Calculated properties

1. ordered HfS0.5SeTe0.5 in P3m1, trigonal, +2.4% biaxial strain in the (0001) plane: SCAN theoretical E_g 0.00 eV
2. γ-tellurium(IV) oxide: GGA-PBE theoretical E_g 2.89 eV; vs experiment: TeO2 (P43212): band gap 3.69 eV (powder, 295 K, diffuse reflectance)
3. ordered LiZn0.5Cd0.5P in P-4m2, tetragonal, +2% uniaxial strain along [100]: HSE06@PBE theoretical E_g 1.64 eV
4. YMn2O4 in C2/c, monoclinic: PBE+U (remark: not the ground state) theoretical E_g 1.20 eV
5. gallium mononitride, +3% biaxial strain in the (0001) plane: GW (G0W0@PBE) theoretical E_g 2.31 eV; vs experiment: unstrained GaN (P63mc): band gap 3.39 eV (300 K)
6. cubic strontium difluoride in Fm-3m, cubic, at 6 GPa: GW (G0W0@PBE) theoretical E_g 10.35 eV
7. Ag12Sn3Sb in Pmm2, orthorhombic: revTPSS theoretical E_g 0.00 eV
8. GaAsSe2Te, sheet, on the lattice of ScAsSe2Te: GGA-PBEsol theoretical E_g 0.28 eV
9. HgZn2Sn3P6 in P-4m2, tetragonal, +1.5% biaxial strain in the (001) plane: HSE theoretical E_g 0.68 eV
10. stishovite (SiO2) in P42/mnm, +2.4% uniaxial strain along [110]: r²SCAN theoretical E_g 6.28 eV; vs experiment: unstrained SiO2 (P42/mnm): optical gap 8.75 eV (single crystal, 290 K, optical absorption threshold)
11. ordered AlSb0.25P0.75 in P-43m, cubic: GW (G0W0@PBE) theoretical E_g 1.16 eV
12. rutile germanium(IV) oxide: GW (G0W0@PBE) theoretical E_g 3.50 eV; vs experiment: band gap 4.68 eV (rutile, 10 K, optical absorption)
13. CaFBr in P4/nmm, tetragonal, on the lattice of CaFCl: GW (G0W0@PBE) theoretical E_g 7.45 eV
14. ordered ZnS0.75Se0.25 in P3m1, trigonal, -2% uniaxial strain along [11-20]: HSE06@PBE theoretical E_g 2.62 eV
15. HgSbNI2 in Amm2: HSE06@PBE theoretical E_g 2.07 eV
16. ZrTiO4 in P-4m2, at 2 GPa: HSE theoretical E_g 3.98 eV; vs experiment: ZrTiO4 (alloy, Pbcn) at ambient pressure: band gap 3.65 eV (diffuse reflectance at room temperature)
17. ordered Hf0.75Zr0.25O2 in Pmm2, orthorhombic, +3% biaxial strain in the (010) plane: LDA theoretical E_g 4.27 eV
18. ordered Sc0.75Al0.25N in P4/mmm, tetragonal: HSEsol theoretical E_g 1.02 eV
19. CsAuSe in Cmcm, orthorhombic: GGA-PBE theoretical E_g 1.67 eV
20. KAuF4 in I4/mcm: HSE06@PBE theoretical E_g 4.53 eV
21. ordered Sn0.25Si0.75 in Fmm2, orthorhombic: PBE0 (remark: doubtful: the step to a band edge, which was taken from another method's bands, may not hold here) theoretical E_g 1.22 eV
22. Hf3VAlSi3 in Pm, monoclinic: GGA-PBEsol theoretical E_g 0.00 eV
23. InGaO3 in R3c, rhombohedral: HSE06@PBE theoretical E_g 3.00 eV; vs experiment: InGaO3 (β-Ga2O3 type, C2/m): band gap 3.3 eV (approximate)
24. HfSnO4 in Cmmm, -0.8% biaxial strain in the (100) plane: GW (G0W0@PBE) theoretical E_g 3.80 eV